LaZn3As3 [R-3] | r2SCAN | ρ 5.85 g/cm3 | formation energy ΔE_cp relative to the most competing phases -40 meV atom⁻¹ | cohesive energy 3.14 eV per atom
thallium bismuth disulfide (0001) surface [P63/mmc, No. 194] | r2SCAN | valence band maximum below the vacuum level 4.3 eV
ordered GaSb0.5As0.5 [I-42d, No. 122] | r2SCAN+rVV10 | hydrogenic donor binding energy 2.4 meV | hydrogenic donor radius 196.8 Å | total (electronic + ionic) dielectric constant ε_0 for screening of a point charge 15.1
Ba4Nd2Cu5TaO14 [P4/mmm] | r2SCAN | formation energy from the elements -2.4 eV per atom
(CO2)(TeF6) [Cmmm], (101) surface | r2SCAN+rVV10 | surface energy σ 0.1 J m-2
TlSr2OsMo2O12 [C2/c, No. 15] | r2SCAN | average surface energy γ_avg of the Wulff particle 0.24 J m-2 | percentage area of the main crystallographic form in the equilibrium habit 62 % | equilibrium crystal shape (ECS) flatness 3.64 | elongation of the Wulff shape 1.03 | sphericity of the equilibrium crystal shape 0.71 | formation energy of a 5 nm nanoparticle -2.135 eV per atom
Nd2MgGe2 [P4/mbm] | r2SCAN | formation energy from the elements -0.9 eV per atom
Cs2CuPdCl5 [P4/mmm, No. 123] | r2SCAN | B_0 24 GPa
CuHg2GaS4 [I-4, No. 82] | HSE06 | formation energy from the elements -0.5 eV per atom
Zr6Sn2C [Fm-3m, No. 225] | r2SCAN | average volume per atom 20 Å3/atom
PtAlSi [P4/nmm, No. 129] | r2SCAN | formation energy from the elements -0.8 eV per atom
PtTe8 (01-15) surface [R-3, No. 148] | r2SCAN+rVV10 | electron work function 4.8 eV
CaMgCl4 [P2/m] | HSE06 | calculated minimum direct band gap 6.27 eV
ordered Sn0.25Ge0.75Se2O6 [P-1, No. 2], point defect As(Se) | the study of a defect (r2SCAN+rVV10, against HSE06's band edges, with one trapped carrier's self-interaction removed) | dopant defect formation energy with E_F at the centre of the gap 0.79 eV
barium monoxide [P63/mmc, No. 194] | r2SCAN | m*_DOS,e 0.43 m_0 | density of states effective mass of holes m_dh 3.81 m_0 | minimum CB to CB+1 separation ΔE_min around the CBM 2.47 eV | smallest principal value of the conduction-band effective mass tensor 0.38 m_0 | largest principal value of the conduction-band effective mass tensor 0.58 m_0 | abs(E_c↑ − E_c↓) 0.00 eV; vs experimental value: BaO (phase not stated): electron mass = 0.59 m_e (600 K, Hall mobility)
Ni4Cu20Be22PbSn [P4mm, No. 99] | r2SCAN | calculated E_g 0.0 eV
Rb2TiO3 [P-1] | r2SCAN | ρ 3.66 g/cm3 | formation energy ΔE_cp relative to the most competing phases 52 meV atom⁻¹ | cohesive energy 5.02 eV per atom
LiBi3O3SICl [P21/m, No. 11] | HSE06 | calculated E_g 1.6 eV
HfTa2Hg [P4/nmm], (001) surface | RPBE | H adsorption energy (RPBE) 0.42 eV | DFT-RPBE OH adsorption energy 0.73 eV | relative adsorption energy E_ad(H) − E_ad(OH) at the RPBE level -0.31 eV
AgHg2Nb3O10 [P3m1, No. 156] | HSEsol | average volume per atom 13 Å3/atom
nickel(II) tellurite [Pbca, No. 61] | r2SCAN+U | average volume per atom 14 Å3/atom
gallium sesquisulfide [Cmc21, No. 36] | QSGW with the vertex | vertex-corrected QSGW band gap 3.93 eV | E_g^dir (QSGW + vertex) 3.93 eV; vs experimental value: Ga2S3 (Cc): band gap = 3.2 eV; Ga2S3 (α): optical gap = 3.42 eV (77 K)
ordered BaGe1.5Si0.5 [Imm2, No. 44] | r2SCAN+rVV10 | formation energy from the elements -0.6 eV per atom
Ge4V4Re2O25 [P-1, No. 2] | r2SCAN+rVV10 | modulus of rigidity 13 GPa | E 33 GPa
Zn5SbO7F [P213, No. 198] | HSE06 | calculated minimum direct band gap 3.39 eV | ρ 6.05 g/cm3 | formation energy ΔE_cp relative to the most competing phases -3 meV atom⁻¹
cubic cesium trichlorostannate [Pm-3m, No. 221] | HSE06 | calculated E_g 1.1 eV; vs experimental value: band gap = 2.83 eV (cubic perovskite, powder, 300 K, UV-visible diffuse reflectance)
Pb2WO5 [Cc, No. 9] | r2SCAN+rVV10 | modulus of rigidity 30 GPa | E 78 GPa
RhCu3H [P3m1, No. 156] | LDA | average volume per atom 10 Å3/atom
SbAsOSeS [P21, No. 4] | r2SCAN+D4 | formation energy from the elements -0.6 eV per atom
ZnBe3O4 [I-42m, No. 121] | r2SCAN | B_0 198 GPa
ZrMo7N8 [P3m1, No. 156], point defect Vac(N)^×, N-rich chemical potentials | r2SCAN | E_form 2.2 eV
HgSn3Se7 [R-3, No. 148] | r2SCAN+rVV10 | ρ 6.29 g/cm3 | formation energy ΔE_cp relative to the most competing phases 18 meV atom⁻¹ | cohesive energy 3.12 eV per atom